LAK predicts that a (111) slab of antifluorite sodium monosulfide (space group No. 225) (11.3 Å thick film) has an electron affinity of 1.30 eV. r2SCAN+D3(BJ) gives HfZrSn2S8 (space group Pm) an energy of formation of -1.20 eV/atom. DFT-LDA gives Ta12Ga3Ge (space group No. 202) (remark: doubtful: it includes the strain energy of another functional's geometry) an energy of mixing from Ta3Ge and Ta3Ga in the Pm-3n structure of 3.485 meV/atom. GGA-PBEsol predicts that a neutral Zn vacancy (site 1 of 2) in CdHg2Zn2Te5 (space group Imm2) (30-atom cell, from the pure elements) has a defect formation energy of 2.08 eV. GGA-PBEsol predicts that a (010) slab of In3P2Sb (space group No. 44) (19.3 Å thick film) has an electron affinity of 4.28 eV. DFT-LDA gives WHfMo2S5Se3 (space group No. 6) (remark: doubtful: it includes the strain energy of another functional's geometry) an energy of formation of -0.98 eV/atom. HSE06@PBE predicts that the (001) surface of CsI3 (space group Pnma) (5.0 Å film) has an ionization energy of 6.70 eV. r2SCAN+D3(BJ) predicts that Ga2AsI (space group No. 8) has a mean spacing of the layers of 7.594 Å. r2SCAN meta-GGA predicts that In substituting for Hg in ZnHgSSe (space group Pmm2) (1 in 8) has a lattice constant a of 4.054 Å, a lattice constant b of 4.117 Å, a lattice constant c of 5.881 Å, a mean distance from the doped site to its 4 nearest neighbours of 2.566 Å and a change in volume per atom of 1.113 %. PBE0@PBE gives an atomically thin sheet of 3R-molybdenum(IV) selenide (4 layers thick) a calculated band gap of 1.93 eV. Experimentally, MoSe2 (R3m) has an optical gap of 1.54 eV (nanostructure, 1 layer, photoluminescence). GGA-PBEsol predicts that Hg4ZnSe5 (space group No. 160) has a volume of 27.5 Å³/atom. rev-vdW-DF2 gives an atomically thin sheet of 1T-hafnium(IV) sulfide (thickness 1 layer) an ionization energy of 6.66 eV. GGA-PBE gives a (110) surface slab of FeRh (iron rhodium) (approximately 10 Å thick, with In on the outermost Fe sites) a density of states within about 0.2 eV of the Fermi level of 0.657 states/eV per atom, a spin polarisation near the Fermi level of -45.88 % and a largest spin moment on one atom of 3.222 μB. GGA-PBE predicts that HfVO4 (space group No. 7) has a lowest optical phonon at the zone centre (negative if imaginary) of 121.5 cm⁻¹. GGA-PBEsol predicts that the point defect Sb_Ge in Ca6SnGeO2 (space group No. 225) (site fraction 1/4) has a lattice constant a of 9.464 Å, a mean distance from the doped site to its 12 nearest neighbours of 3.405 Å and a change in volume per atom of 0.674 %. GGA-PBEsol predicts that a (110) surface slab of AlN (aluminium nitride) (approximately 11 Å thick, with Ga on the outermost Al sites) has an ionization energy of 6.01 eV.